trigonal Ti₂MoWFe₈ [P3m1] by GGA-PBEsol (remark: doubtful) -> formation energy -0.2 eV/atom
monoclinic WMo₃O₁₂ [Pm] by rVV10 -> formation energy -2.1 eV/atom
rhombohedral ScInAlGaO₆ [R3] by r²SCAN (remark: doubtful: it includes the strain energy of another functional's geometry) -> formation energy -2.7 eV/atom
In2S3 [R-3c] by GGA-PBE -> formation energy -0.5 eV/atom; vs expt.: In2S3 (I41/amd): formation enthalpy -360 kJ/mol (298 K, thermochemical tables)